Calculated properties

crystal	symmetry	case	theory	remark	result	measured
sodium lanthanum titanate (NaLaTi2O6)	I-42m	-2.25% axial strain along [001] at fixed cross-section	PBE	-	theoretical smallest direct gap 2.031 eV	-
Sc2As2SeS3Te2	-	nanosheet, cell parameters taken from Sc2Sb2SeS3Te2	PBEsol	doubtful	electron affinity 4.92 eV	-
Fe	Fm-3m	-	PBE	doubtful	elastic constant C44 249.5 GPa; Poisson's ratio (Hill average) 0.246; longitudinal speed of sound in a polycrystal 7.655 km/s; transverse speed of sound in a polycrystal 4.440 km/s; elastic Debye temperature 674.2 K	Fe (Im-3m): longitudinal speed of sound = 6.064 km/s (298 K), Debye temperature = 453 K (calorimetric, heat capacity Debye fit); Fe (bcc, Im-3m): Poisson's ratio = 0.293; Fe (α, Im-3m): transverse speed of sound = 3.24 km/s (298 K)
γ-copper monobromide	-	+2% (111) biaxial strain	PET-MAD-S 1.6 (machine-learned potential)	-	lowest optical phonon at the zone centre (negative if imaginary) 125.4 cm⁻¹	-
Ni3Ir5Ge4	Pmm2	-	r2SCAN	-	density of states within about 0.4 eV of the Fermi level 0.549 states/eV per atom	-
GaInSb2	P3m1	-	PBE+D3(BJ)	doubtful	elastic constant C44 18.76 GPa; Poisson's ratio (Hill average) 0.277; Vickers hardness (empirical estimate) 3.506 GPa; longitudinal speed of sound in a polycrystal 3.702 km/s; transverse speed of sound in a polycrystal 2.055 km/s; elastic Debye temperature 213.9 K	-
CdLiH2	P4/mmm	at 10 gigapascals	vdW-DF-cx	-	density of states within about 0.2 eV of the Fermi level 0.152 states/eV per atom; mean Fermi velocity 9.857 10⁵ m/s	-
GaInSe2	-	nanosheet, under an in-plane biaxial strain of -0.75%	rev-vdW-DF2	doubtful	ionization energy 6.22 eV	-
VTiCa2O6	P-1	-	PBE+U	-	theoretical gap between filled and empty bands at the mesh's k-points, which can be wider than the band gap (0 if under 0.1 eV) 1.18 eV	-
CrTa2Zn2O8	C2/c	-	PBE+U	-	magnetic moment 0.00 μB per atom	-
SnGe	P63mc	-	LDA	-	bulk modulus 57 GPa	-
NbTaC2	P-6	-	PBEsol	-	density of states within about 0.4 eV of the Fermi level 0.547 states/eV per atom	-
stannite CZGeSe	I-42m	+1.5% (001) biaxial strain	PBEsol	-	energy relative to the unstrained cell 2.180 meV/atom; mean in-plane stress, positive in tension 1.111 GPa	-
3R-MoSSe	-	-3% (0001) biaxial strain	GFN1-xTB (tight binding)	doubtful: it relaxed to a cell whose proportions differ from the given one's by over 8%	theoretical band gap 1.17 eV	MoSSe (P3m1): optical gap = 1.78 eV (film, 1 layer, 0 K, photoluminescence of the neutral exciton)
nickel disilicide (NiSi2)	Fm-3m	-	PBE	-	volume 13.4 Å³ per atom	volume = 13.17 Å³/atom (diffraction)
V2RbO5	Pmmn	-	PBE	doubtful: it includes the strain energy of another functional's geometry	formation energy -2.37 eV per atom	-
hexagonal germanium(IV) oxide	-	-	AM05	-	theoretical band gap 3.23 eV	band gap = 6.6 eV (hexagonal, quartz type)
potassium metatantalate (KTaO3)	Pm-3m	-4.5% axial strain along [111] at fixed cross-section	GW (G0W0 from PBE)	-	theoretical band gap 3.33 eV	unstrained KTaO3 (perovskite, Pm-3m): band gap = 3.6 eV
magnesium silicon arsenide (MgSiAs2)	Pna21	-	PBEsol	-	formation energy -0.28 eV per atom	-
ZnHgSe2	R3m	-	optB86b-vdW	-	lowest optical phonon at the zone centre (negative if imaginary) 27.44 cm⁻¹	-
Co8Sb3As	P4mm	without spin polarization	PBEsol	doubtful	lattice constant a 3.682 Å; lattice constant c 11.74 Å; density 9.512 g/cm³; mean distance to the nearest neighbour 2.436 Å	-
TiGeC2	P63mc	+0.8% (0001) biaxial strain	PBEsol	-	theoretical smallest direct gap 1.194 eV	-
V2YNa3O8	P-3m1	-	PBE+U	-	volume 15.2 Å³ per atom	-
InCu3NiCo3	P-6m2	-	PET-OMat-S (machine-learned potential)	-	formation energy 0.17 eV per atom	-